| Crystal | Space group | Case | experiment | Functional | Remark | Result |
|---|---|---|---|---|---|---|
| t-zirconia | - | [001] axis strained uniaxially by +1% | unstrained ZrO2 (tetragonal, P42/nmc): a = 5.11 Å (face-centred fluorite-type cell), density 6.1 g/cm³ (high-temperature form) | GGA-PBEsol | - | length of lattice vector a 3.581 Å; lattice constant c 5.230 Å; D<sub>calc</sub> 6.101 g/cc; mean nearest-neighbour distance 2.070 Å; shortest Zr–X distance (X in the first shell) 2.070 Å; maximum distance from Zr to its first-shell neighbors 2.070 Å |
| BaSrHf2O6 | P4/mmm | +0.5% uniaxial strain along [001] | - | SCAN | doubtful | directional harmonic mean hole mass ⟨1/m<sub>h</sub>*⟩⁻¹ 1.265 m_e |
| Au<sub>2</sub>Ge<sub>2</sub>Te<sub>5</sub> | P-3m1 | [1-100] axis strained uniaxially by -0.8% | - | rev-vdW-DF2 | - | length of lattice vector a 4.171 Å; lattice constant c 15.25 Å; D<sub>calc</sub> 8.462 g/cc; mean nearest-neighbour distance 2.887 Å; shortest Te–X distance (X in the first shell) 2.830 Å; maximum distance from Te to its first-shell neighbors 3.213 Å |
| Ga5P4As | R3m | - | - | GGA-PBE | - | directional harmonic mean hole mass ⟨1/m<sub>h</sub>*⟩⁻¹ 0.178 m_e |
| rhombohedral potassium niobate | - | - | - | GW (G0W0@PBE) | - | calculated bandgap energy 3.85 eV |
| O<sub>6</sub>Sr<sub>2</sub>TiZr | P4mm | - | - | GGA-PBE | - | lowest zone-center optical phonon frequency (negative if imaginary) -159.3 1/cm; average ε<sub>∞</sub> 5.092; n<sub>avg</sub> (long-wavelength limit, mean over directions) 2.256; extraordinary minus ordinary refractive index -0.076 |
| Ba<sub>2</sub>O<sub>6</sub>PbSn | Fm-3m | constrained to the Ba<sub>2</sub>TiSnO<sub>6</sub> lattice | - | GGA-PBE | doubtful | calculated minimum direct energy gap 0.246 eV |
| WMo3Se2Te6 | Imm2 | - | - | vdW-DF-cx | doubtful: it includes the strain energy of another functional's geometry | formation energy from the elements -0.24 eV per atom |
| Co<sub>6</sub>NbTi | P4/mmm | - | - | r2SCAN meta-GGA | - | V/N 11.4 Å³/atom |
| CaCdF<sub>4</sub> | Cmmm | - | - | GGA-PBE | - | V/N 16.3 Å³/atom |
| InGaSSe | - | sheet | - | PBE+D3(BJ) | - | ionization potential 5.82 eV |
| SiGeC4P8 | P-43m | - | - | GGA-PBE | - | D<sub>calc</sub> 0.833 g/cc; mean nearest-neighbour distance 1.729 Å; length of lattice vector a 9.247 Å; mean first-shell distance ⟨R⟩ for the P site 1.624 Å |
| cobalt(II) fluoride (CoF<sub>2</sub>) | P4<sub>2</sub>/mnm | constrained to the MnF<sub>2</sub> lattice | - | MACE-MPA-0 (machine-learned potential) | without LO-TO splitting | ω<sub>max</sub>(Γ) 360 1/cm |
| Sc2S2Se | P-3m1 | - | - | PBE+D3(BJ) | doubtful | m<sub>e</sub>* 1.32 m_e |
| CaF2 | Fm-3m | +1.5% uniaxial strain along [110] | unstrained CaF2 (Fm-3m): volume 13.50 Å³/atom (100 K, diffraction) | rSCAN | - | V/N 13.5 Å³/atom |
| δ-B<sub>2</sub>H<sub>8</sub>Mg | - | under biaxial strain of +0.5% in the (100) plane | - | r2SCAN+D4 | - | V/N 8.4 Å³/atom |
| NbS<sub>8</sub>TiW<sub>2</sub> | P3m1 | under biaxial strain of -2% in the (0001) plane | - | PBE+D3(BJ) | - | V/N 17.3 Å³/atom |
| Bi<sub>2</sub>CoO<sub>6</sub>Sn | R3 | - | - | SevenNet-0 (machine-learned potential) | without LO-TO splitting | ω<sub>max</sub>(Γ) 594 1/cm |
| Pb2TiSnO6 | P4/mmm | - | - | PBE0 | - | calculated bandgap energy 3.77 eV |
| MnCoSn4 | I422 | +0.75% biaxial strain in the (110) plane | - | GGA-PBE | doubtful | net spin moment 0.00 μ_B/atom |
| CuInS2 | R3m | - | CuInS2 (I-42d): volume 21.04 Å³/atom (diffraction) | PBE+D3 | - | V/N 19.7 Å³/atom |
| Cl<sub>6</sub>PbTi | Pmma | - | - | rVV10 | - | average DOS within approximately ±0.4 eV of the Fermi level 0.644 states/eV per atom; spin polarisation of the electronic states near the Fermi level 15.37 %; largest local magnetic moment (spin contribution) 0.156 μB |
| Co<sub>2</sub>Fe<sub>5</sub>Ni<sub>3</sub> | P4/mmm | - | - | EAM (force field) | - | V/N 11.4 Å³/atom |
| CdTiCl6 | - | sheet | - | GGA-PBEsol | - | electron affinity (EA) 5.74 eV |